First-principles data

LDA+SOC run on Ru2PtAl3 (Cmmm, no. 65), under 4.5 GPa finished: electronic DOS in a window of about ±0.2 eV centered on the Fermi energy = 0.274 states/eV per atom
r2SCAN run on MnPtO3 (R-3) (remark: doubtful) finished: me* = 2.05 mₑ
LDA run on Cs2KInBr4 (P2/m, no. 10) finished: computed minimum direct band gap = 2.996 eV
r2SCAN+SOC run on ScRu3B2 (P6/mmm) finished: electronic DOS in a window of about ±0.2 eV centered on the Fermi energy = 0.596 states/eV per atom
CHGNet 0.3.0 (machine-learned potential) run on half-Heusler ErPtBi, +2% isotropic strain within the (001) plane finished: elastic strain energy = 4.220 meV per atom, mean in-plane normal stress in the tension-positive convention = 1.400 GPa
r2SCAN run on CaZn3S4 (Amm2, no. 38) finished: εs = 8.7
r2SCAN+D3(BJ) run on trigonal barium silicide, under 1 GPa finished: volume = 24.8 A^3/atom [experiment: BaSi2 (P-3m1) at ambient pressure: volume 25.20 Å³/atom (diffraction)]
LDA run on Mg2Sn4BiAs3 (Cm, no. 8) (remark: doubtful: it includes the strain energy of another functional's geometry) finished: mixing energy relative to MgSn2As2 and MgSn2Bi2 in the Cmc21 structure = 23.37 meV per atom
PBEsol run on β-Sn (I41/amd), +3% uniaxial strain along [110] finished: electronic DOS in a window of about ±0.2 eV centered on the Fermi energy = 0.482 states/eV per atom, mean magnitude of the group velocity on the Fermi surface = 12.81 10⁵ m/s, Drude ħω_p (rms average over x, y and z) = 9.128 eV, product of resistivity and electron mean free path, averaged over directions = 8.302 10⁻¹⁶ Ω m², elastic strain energy = 3.390 meV per atom, stress along the uniaxial loading direction (positive for tension) = 1.518 GPa
HSE06 run on La2Au (P-3m1, no. 164) finished: elastic stiffness coefficient c33 = 66.42 GPa, elastic stiffness coefficient c44 = 17.43 GPa, Poisson's ratio (Voigt–Reuss–Hill average) = 0.330, aggregate compressional wave velocity VP = 2.156 km/s, polycrystalline transverse sound velocity = 1.085 km/s, elastic-constant Debye temperature TD = 112.2 K
r2SCAN run on SrLaAuSTe2 (Cmcm, no. 63) finished: a = 4.415 Å, cell parameter along the b axis = 14.66 Å, lattice constant c = 10.92 Å, crystallographic density Dx = 6.683 g/cc, mean nearest-neighbour distance = 2.807 Å
MACE-MPA-0 (machine-learned potential) run on Mg2NbPd3 (P4/mmm, no. 123) finished: volume = 16.2 A^3/atom
WC run on antiperovskite Sc3InN, uniaxial ε_[111] = -3%, ε⊥ = 0 finished: computed band gap = 0.00 eV
HSE06 run on Pb4ZnSe2Te3 (R3m, no. 160) finished: computed band gap = 0.96 eV
r2SCAN run on AgZrSe2 (P-3m1, no. 164) finished: electronic DOS in a window of about ±0.2 eV centered on the Fermi energy = 0.451 states/eV per atom, mean magnitude of the group velocity on the Fermi surface = 4.767 10⁵ m/s, Drude ħω_p (rms average over x, y and z) = 3.758 eV, in-plane Drude plasma frequency = 4.464 eV, Drude plasma frequency for light polarized along c = 1.582 eV, product of resistivity and electron mean free path, averaged over directions = 18.48 10⁻¹⁶ Ω m²
PBEsol run on KLaGe2O6 (Imm2, no. 44) finished: volume = 11.0 A^3/atom
AM05 run on BaSrIrNiO6 (F-43m, no. 216) finished: volume = 12.3 A^3/atom
PBEsol run on VPt2 (Cmcm, no. 63) finished: formation enthalpy = -0.52 eV atom⁻¹ [experiment: VPt2 (Immm): formation enthalpy -111.6 kJ/mol (direct synthesis calorimetry at 1473 K)]
HSE06+BSE run on r-boron nitride (R3m, no. 160), uniaxial [11-20] strain of -1.5% finished: binding energy Eb of the lowest-energy direct exciton = 0.819 eV, excitation energy of the lowest-lying bright excitonic state = 5.231 eV, n_BSE(589 nm) = 2.198 [experiment: unstrained BN (cubic (zincblende), F-43m): refractive index 2.117 (at 589 nm, 300 K); unstrained BN (hBN, P63/mmc): exciton binding energy 149 meV, or 0.149 eV (single crystal, optical absorption and cathodoluminescence)]
DSH run on Al2SnTe (I-42d, no. 122) finished: computed minimum direct band gap = 1.770 eV
r2SCAN+SOC run on Ag4SrSb2 (R-3m, no. 166) finished: electronic DOS in a window of about ±0.2 eV centered on the Fermi energy = 0.128 states/eV per atom
MS2 run on Ga2AlN3 (I-4m2, no. 119) finished: volume = 11.4 A^3/atom
MACE-MPA-0 (machine-learned potential) run on SrAg2GaGe (I4mm, no. 107) finished: polycrystalline shear modulus in the Voigt-Reuss-Hill approximation = 23.31 GPa, Young's modulus (Voigt–Reuss–Hill average) = 61.20 GPa, elastic stiffness coefficient c11 = 92.95 GPa, elastic stiffness coefficient c12 = 25.22 GPa, elastic stiffness coefficient c13 = 45.93 GPa, elastic stiffness coefficient c33 = 70.92 GPa
vdW-DF-cx run on GeMo3C3Sn (Amm2, no. 38) (remark: doubtful: it includes the strain energy of another functional's geometry) finished: formation enthalpy = 0.60 eV atom⁻¹